Computed values

According to rigid-ion Morse (force field), the magnesium zinc oxide MgZn3O4 (space group P-4m2, #115) (under uniaxial strain of +3% in the [110] direction) (remark: without LO-TO splitting) has a highest zone-center phonon frequency of 666 cm⁻¹. At the SevenNet-l3i5 (machine-learned potential) level, the Ir-Cu-Al compound IrCuAl4 (space group P4/mmm, #123) (remark: without LO-TO splitting) shows a highest zone-center phonon frequency of 398 cm⁻¹. At the r2SCAN+rVV10 level, WMo3S3Te5 (space group Cm, #8) (+1.2% shear, axes [010] and [001]) shows a hole mass (harmonic mean over directions) of 1.905 m_e, an energy relative to the unstrained cell of 0.636 meV/atom and a shear stress of 0.745 GPa. At the DFT (PBE) level, BaCo2CN (space group Fmmm) (+1.5% biaxial strain in the (001) plane) shows a volume of 17.8 Å³ per atom. At the DFT (PBEsol) level, hafnium orthosilicate (HfSiO4) (space group F-43m, #216) (under biaxial strain of -2.25% in the (001) plane, other dimensions fixed) shows an energy relative to the unstrained cell of 17.15 meV/atom and a mean in-plane stress, positive in tension of -5.562 GPa. According to DFT (PBEsol), the Pd-Ni compound PdNi2 (space group P-3m1, #164) has a bulk modulus of 212 GPa. According to DFT (PBEsol), Li4Fe4As3Bi (space group P4mm, #99) (spin polarization neglected) has a volume of 15.1 Å³ per atom. According to DFT (PBE), the strontium palladium oxide Sr2PdO3 (space group Immm, #71) (biaxially strained by +1.2% in the (001) plane) has a lowest optical phonon at the zone centre (negative if imaginary) of -118.0 cm⁻¹. At the SevenNet-0 (machine-learned potential) level, the Ni-In compound NiIn2 (space group I4/mmm, #139) shows a formation energy of -0.08 eV per atom. According to DFT (PBEsol), tetragonal lead titanium oxide has a computed smallest direct gap of 2.229 eV. At the SevenNet-0 (machine-learned potential) level, the gadolinium copper sulfide Gd2CuS4 (space group I4/mmm, #139) shows a formation energy of -1.36 eV per atom. At the rev-vdW-DF2 level, ruthenium(VIII) oxide (RuO4) (space group C2/c, #15) (remark: doubtful) shows a hole mass (harmonic mean over directions) of 4.448 m_e. According to DFT (PBEsol), the Sc-Ta compound ScTa (space group P-3m1, #164) has a formation energy of 0.22 eV per atom. At the GW (G₀W₀@PBE) level, Cs3Cl2Br (space group P-3m1) shows a computed smallest direct gap of 7.133 eV. At the DFT (PBEsol) level, GeSi3 (space group R3m) (+1.5% biaxial strain in the (0001) plane) shows a computed band gap of 0.37 eV. At the EDIP (force field) level, 39R-silicon carbide (space group R3m, #160) (biaxially strained by -3% in the (11-20) plane) shows a volume of 9.9 Å³ per atom. In the lab, unstrained SiC (P3m1) shows a volume of 10.34 Å³/atom (diffraction). According to DFT (PBEsol), the lithium vanadium niobium oxide Li3V3NbO8 (space group C2/m, #12) (biaxially strained by -3% in the (001) plane) has a density of states within about 0.4 eV of the Fermi level of 0.477 states/eV per atom, a spin polarisation near the Fermi level of 7.95 %, a largest spin moment on one atom of 1.076 μB, an energy relative to the unstrained cell of 15.10 meV/atom and a mean in-plane stress, positive in tension of -7.732 GPa. At the DFT (PBE) level, Ga2Al2N2AsP (space group P2, #3) (biaxially strained by +1% in the (001) plane) shows an energy relative to the unstrained cell of 1.650 meV/atom and a mean in-plane stress, positive in tension of 1.602 GPa. At the PW91 level, a 2D form of stannous oxide (SnO) (with the lattice vectors of CdO) shows an electron affinity of 2.96 eV. At the WC level, TaSbO5 (space group P1) (P1 order with 33% unlike pairs) (remark: doubtful: it includes the strain energy of another functional's geometry) shows a formation energy of -1.96 eV per atom. According to revPBE, the zirconium silver zinc carbide ZrAgZnC2 (space group I-4m2, #119) has a formation energy of 0.41 eV per atom. According to DFT (PBE), the Mg-Ag-Zn compound Mg2Ag3Zn (space group R-3m, #166) (with the lattice vectors of Mg2Cu3Zn) has a density of states within about 0.2 eV of the Fermi level of 0.351 states/eV per atom. At the PET-MAD-S 1.6 (machine-learned potential) level, Zr2TiGeO8 (space group Cm) (at 5 GPa) shows a volume of 12.8 Å³ per atom. At the WC+SOC level, NbP (space group P-6m2) shows a density of states within about 0.2 eV of the Fermi level of 0.312 states/eV per atom and a mean Fermi velocity of 2.970 10⁵ m/s. According to DFT (PBEsol), Mg6As3Bi (space group R-3m) (+0.75% biaxial strain in the (0001) plane) has a density of states within about 0.2 eV of the Fermi level of 0.174 states/eV per atom, an energy relative to the unstrained cell of 0.721 meV/atom and a mean in-plane stress, positive in tension of 0.557 GPa. At the PET-MAD-S 1.6 (machine-learned potential) level, cementite-type nickel carbide (under uniaxial strain of +3.6% in the [001] direction) shows an energy relative to the unstrained cell of 7.890 meV/atom and a uniaxial stress, positive in tension of 7.717 GPa. At the rev-vdW-DF2 level, Ge2Cr2O5 (space group P-3m1) shows a formation energy of -1.44 eV per atom. According to SevenNet-0 (machine-learned potential), caesium bismuthide (Cs3Bi) (space group Fm-3m, #225) has a volume of 49.7 Å³ per atom. At the PET-OMat-S (machine-learned potential) level, Ti3V3C2N4 (space group C2/m) (+2.4% biaxial strain in the (001) plane, other dimensions held) shows an energy relative to the unstrained cell of 19.12 meV/atom and a mean in-plane stress, positive in tension of 12.79 GPa. According to DFT (PBE), the gold iron vanadium oxide AuFeV2O7 (space group C2, #5) (biaxially strained by +1.5% in the (001) plane) has a lattice constant a of 7.379 Å, a lattice constant b of 8.377 Å, a lattice constant c of 5.049 Å, a density of 5.191 g/cm³, a mean distance to the nearest neighbour of 1.786 Å and a shortest distance from V to its first shell of neighbours of 1.684 Å. At the r2SCAN meta-GGA level, the zirconium tin sulfide ZrSn3S8 (space group R-3m, #166) (biaxially strained by +1.5% in the (0001) plane) shows a lowest optical phonon at the zone centre (negative if imaginary) of 26.05 cm⁻¹. At the DFT (PBEsol) level, MgZn5Se3Te3 (space group P3m1, #156) shows a computed smallest direct gap of 0.667 eV.